Benchmark for LuCd4O(BO3)3 (Cm)

Volume
- calculated, revPBE: 12.5 Å³/atom
- calculated, r2SCAN+D4: 11.64 Å³/atom
- calculated, DFT-PBEsol: 11.64 Å³/atom
- calculated, vdW-DF2: 12.71 Å³/atom
- calculated, DFT-PBE: 12.17 Å³/atom
- calculated, r2SCAN+rVV10: 11.6 Å³/atom
- calculated, DFT (LDA): 11.22 Å³/atom
- calculated, PBE0: 11.8 Å³/atom
- calculated, revPBE+D3: 11.96 Å³/atom
- calculated, B3LYP: 12.16 Å³/atom
- calculated, HSE06+D3: 11.54 Å³/atom
- calculated, DFT-r2SCAN: 11.74 Å³/atom
- calculated, LAK: 12.11 Å³/atom
- calculated, DFT-HSE06: 11.81 Å³/atom
- experiment: 11.77 Å³/atom (293 K, diffraction)